DFT results

When PtIr₂CuAl₄ in #99 is calculated with MS-PBEl, the N(E) within ~0.2 eV of EF is 0.284 states/eV per atom. When CuInSn in #10 (in the AgInSn lattice) is calculated with PBEsol, the N(E) within ~0.2 eV of EF is 0.366 states/eV per atom, the orientationally averaged unscreened plasma frequency is 6.581 eV and the bulk resistivity × MFP, directional mean is 11.94 10⁻¹⁶ Ω m². When Mo2WH3 in Cmcm is calculated with r²SCAN+SOC, the formation energy per atom is 0.1 eV atom⁻¹. When MgZn₃S₂Te₂ in #160 is calculated with r²SCAN+SOC, the calculated Eg^dir is 0.715 eV. When Li₃InAl₂Te₆ in #82 is calculated with r2SCAN, the calculated VBM–CBM gap is 2.3 eV. When rock-salt CrN in Fm-3m is calculated with PBEsol, the net spin moment is 0.9 μB per atom. When RbMgAsBr₅Cl in #1 is calculated with HSE06, the mean nearest-neighbour (NN) distance of bromine for a coordination number of 2 is 2.666 Å. We ran HSE06 on AgCd₂GaO₄ in #121 and found that its formation energy per atom is -1.1 eV atom⁻¹. When PbMn₂O₆ in #162 is calculated with HSE06 (remark: not the ground state), the largest on-site spin moment is 2.701 Bohr magnetons. We ran r2SCAN on Lu2ScInGaN5 in Imm2 and found that its max. Γ phonon freq. (computed cell) is 641.6 1/cm. When RhNi7 in Fm-3m is calculated with HSE06, the formation energy per atom is -0.1 eV atom⁻¹. We ran N12 on IrPdCuAl in F-43m and found that its formation energy per atom is -0.5 eV atom⁻¹. We ran vdW-DF3-opt2 on ZnYAl₄ in #164 (in the MgYAl₄ lattice) and found that its N(E) within ~0.4 eV of EF is 0.481 states/eV per atom. We ran PBEsol on B2 PdCu in #221 and found that its mean atomic volume is 13 Å³ per atom. In the lab, PdCu (Pm-3m) shows a volume of 13.34 Å³/atom (diffraction). We ran PET-OMat-S (machine-learned potential) on LiYSSe in #160 and found that its formation energy per atom is -1.8 eV atom⁻¹. When LiTaPtZn in #216 is calculated with PBEsol, the mean atomic volume is 14 Å³ per atom. We ran r2SCAN on Ga₃BP₄ in #160 ([0001] axis strained by +2%, remaining dimensions unchanged) and found that its mean nearest-neighbor separation is 2.223 Å, its minimum first-shell coordination distance d_min of Ga is 2.317 Å and its longest Ga–neighbour distance in the first coordination sphere is 2.389 Å. We ran SevenNet-0+D3(BJ) (machine-learned potential) on Ba2AsTaO6 in Fm-3m and found that its lowest zone-center optical phonon frequency (negative if imaginary) is -261.2 1/cm. When Sr₃Mg₂CoO₆ in #5 is calculated with r2SCAN, the mean nearest-neighbour (NN) distance of magnesium for a coordination number of 4 is 1.944 Å and the mean nearest-neighbour (NN) distance of cobalt for a coordination number of 4 is 1.966 Å. When Tl2PdHgF6 in C2/m is calculated with SevenNet-l3i5 (machine-learned potential), the mean atomic volume is 19 Å³ per atom. We ran MGGAC on GeSiC₂ in #115 (at a pressure of 4 GPa) and found that its calculated VBM–CBM gap is 2.1 eV. We ran MS2 on B₂NP in #115 (at a pressure of 6 GPa) and found that its mean atomic volume is 8 Å³ per atom. When MgZn₃Te₄ in #215 is calculated with PBEsol, the density is 5.189 g/cm³, the mean nearest-neighbor separation is 2.655 Å, the lattice constant a is 6.161 Å and the average nearest-neighbor distance at the 4-coordinate Mg site is 2.752 Å. We ran PBEsol on CoPS in P213 and found that its average high-frequency dielectric constant is 20.63, its zero-frequency electronic refractive index (directional average) is 4.542 and its ne − no is 0.000.